Calculated properties

According to r2SCAN, Na3Nb5O10 (C2, monoclinic) has a volumetric mass density of 5.14 g/cm^3, a cohesive energy Ec of 6.10 eV per atom and a DOS at EF of 0.34 per eV per atom.
At the r²SCAN+rVV10 level, KTlNi2Cl6 (Fm-3m, cubic) shows a K0 of 49 GPa.
At the r²SCAN+rVV10 level, sulfur trioxide (SO3) (P31, trigonal) shows a K0 of 17 GPa.
At the PBE level, B2 LuIr (Pm-3m, cubic) shows a volume per atom of 19.0 Å3/atom. Experimentally, LuIr (Pm-3m) has a volume of 18.46 Å³/atom (diffraction).
According to HSE06, K2CuNiF6 (I4/mmm, tetragonal) has a computed min. direct gap of 3.15 eV.
According to r²SCAN+rVV10, manganese(IV) selenite (Mn(SeO3)2) (P21/c, monoclinic) has a volume per atom of 13.5 Å3/atom.
According to r²SCAN+U, Mo3O8 (Cmmm, orthorhombic) has a volumetric mass density of 4.67 g/cm^3, an energy above the convex hull of competing phases of 45 meV atom⁻¹ and a DOS at EF of 0.09 per eV per atom.
According to r2SCAN, ScOs (Pm-3m, cubic) has a K0 of 177 GPa.
At the r²SCAN+rVV10 with independent particles and HSE06's gap level, vacancy-ordered double perovskite cesium hexabromoplatinate (Fm-3m, cubic) (gap: HSE06, wavelength: 589, thickness: 500) shows a high-frequency dielectric constant ε∞ in the independent-particle approximation of 4.33.
At the r2SCAN level, ScMgCo3Ni (R3m, rhombohedral) shows a computed energy gap of 0.00 eV.
At the HSE06 level, SrYbHf2O6 (Pmc21, orthorhombic) shows a computed min. direct gap of 2.22 eV.
According to r2SCAN, KRa2IO6 (C2/m, monoclinic) has a net magnetization of 0.00 μB per atom.
According to derived from r²SCAN and from the RPA on formation and cohesion (on PBE's orbitals), YZrN2 (R-3m) has a RPA correction to the formation energy of 0.10 eV per atom.
According to r2SCAN, LiOsF6 (R-3) has a largest local moment of 1.41 Bohr magnetons, a Js of 0.00 T and an energy gain of the FM state over the most stable alternative spin configuration of -2 meV per magnetic atom.
According to HSE06, Cu4SiP8 (I41/a, tetragonal) has a computed energy gap of 1.98 eV.
At the PBE level, ScPt2Be (Pnma, orthorhombic) shows a volumetric mass density of 12.43 g/cm^3, an energy above the convex hull of competing phases of -22 meV atom⁻¹, a cohesive energy Ec of 5.73 eV per atom and a DOS at EF of 0.51 per eV per atom.
According to r2SCAN, Ba2ThZrO6 (C2/m) has a net magnetization of 0.00 μB per atom.
According to r2SCAN, RbNaF2 (P4/mmm, tetragonal) has an enthalpy of formation of -2.81 eV per atom.
At the r2SCAN level, Ca2FeIrO6 double perovskite shows an enthalpy of formation of -2.09 eV per atom.
At the PBE force theorem level, LaMnCuGe2 (I-4m2, tetragonal) (transition: Curie) shows a Curie–Weiss temperature from the magnetic force theorem of 523 K, a width of the magnon spectrum from force-theorem calculations of 101 meV and a spin-wave stiffness D from the magnetic force theorem of 415 meV Å².
At the HSE06 level, MnP-type ruthenium monophosphide shows a net magnetization of 0.00 μB per atom.
According to LDA against the same mixture, Sc3CNF2 (P21/m, monoclinic) (compare: mixture) has a LDA energy relative to the mixture of competing phases of 27 meV atom⁻¹.
At the PBE level, Re4P (P63/mmc, hexagonal) shows a volume per atom of 14.4 Å3/atom.
According to HSE06, NaLaTiReO6 (P21) has an enthalpy of formation of -2.62 eV per atom.